When γ-BrCu (space group F-43m) is calculated with PBEsol, at 300 K with vibrations, on the crystal relaxed again in that, the volume is 22.0 Å³ per atom. Experiment gives it a volume of 23.09 Å³/atom (diffraction). We ran RPBE on Sr2AlNbO6 (space group Fm-3m) and found that its energy of formation is -2.79 eV per atom.